With DFT (r2SCAN), we obtain for monoclinic Y6C3S2 [C2/m] a shear modulus of 65.6 GPa, a Young's modulus of 159 GPa, a Poisson ratio of 0.21, a density of 4.69 g/cm³, a hydrostatic bulk modulus of 91.8 GPa and a universal anisotropy index of 0.13.
With DFT (r2SCAN), we obtain for orthorhombic ZrNbB2 (zirconium niobium boride) [Amm2] a unscreened plasma energy of free electrons of 4.63 eV, a least unscreened plasma energy over polarisations of 3.25 eV, a lowest plasmon of 20.56 eV, a sunlight absorbed by an opaque piece of 48 %, a daylight through a 10 nm film of 26 % and a width of hyperbolic range of 0.12 eV.
With DFT (r2SCAN), we obtain for hexagonal intermetallic Mg14ZrNi [P-6m2] a mean Bader basin volume (Mg) of 15.4 Å³, a mean Bader basin volume (Zr) of 79.7 Å³ and a mean Bader basin volume (Ni) of 44.9 Å³.
With r2SCAN+rVV10, we obtain for trigonal arsenic (As) [P-3m1] a volume of 25.2 Å³ per atom. In experiments on As (R-3m), the volume is 21.30 Å³/atom (4 K, diffraction).
With DFT (r2SCAN), we obtain for Y3Pt8Au [R3m] an interband ε2 (0.5 eV) of 62, an interband ε2 (0.75 eV) of 44, an interband ε2 (1 eV) of 39, an interband ε2 (1.25 eV) of 30, an interband ε2 (1.5 eV) of 22 and an interband ε2 (2 eV) of 24.
With r2SCAN+rVV10 shifted to the HSE06 gap, we obtain for monoclinic K3Ag3Ta2S8 (potassium silver tantalum sulfide) [C2/c] a refractive index at 589 nm (nearly perpendicular to the ab plane) of 2.25, a refractive index at 589 nm (at 10° from a) of 2.31 and a refractive index at 589 nm (along b) of 2.35.
Calculations on Cm2SBr4 [C2/c] with r2SCAN+rVV10 shifted to the HSE06 gap yield a refractive index at long wavelengths of 2.20, an electronic permittivity of 4.84, a refractive index at 589 nm of 2.27, a birefringence at long wavelengths of 0.053, a birefringence at 589 nm of 0.060 and a Abbe number of 23.
With DFT (r2SCAN), we obtain for orthorhombic intermetallic Ba2Pt4Zn5 [Fmmm] a width of hyperbolic range of 0.00 eV and a mean interband ε2 from 800 to 2500 nm of 39.
With DFT (r2SCAN), we obtain for tetragonal BaCu5AgP2 (barium copper silver phosphide) [P4/mmm] a mean Bader charge (Ba) of 1.36 e, a mean Bader charge (Cu) of 0.15 e, a mean Bader charge (Ag) of -0.22 e and a mean Bader charge (P) of -0.95 e.
Calculations on perovskite RbVF3 with r2SCAN+U yield a mean Bader charge (Rb) of 0.90 e, a mean Bader charge (V) of 1.62 e and a mean Bader charge (F) of -0.84 e.
With DFT (r2SCAN), we obtain for orthorhombic intermetallic LaZnAl [Ima2] an absorption of a small sphere in water (400 to 700 nm) of 13 μm²/μm³ and an absorption of a small sphere in water (700 to 1350 nm) of 4.2 μm²/μm³.
Calculations on monoclinic Rb2KLaCl6 (rubidium potassium lanthanum chloride) [P21/c] with r2SCAN+rVV10 yield a field gradient Vzz (Rb) of -1.97 ×10²¹ V/m², a field gradient's asymmetry (Rb) of 0.85, a quadrupole coupling size (Rb) of 6.36 MHz, a highest NQR line (Rb) of 3.54 MHz, a field gradient Vzz (K) of 0.60 ×10²¹ V/m² and a field gradient's asymmetry (K) of 0.70.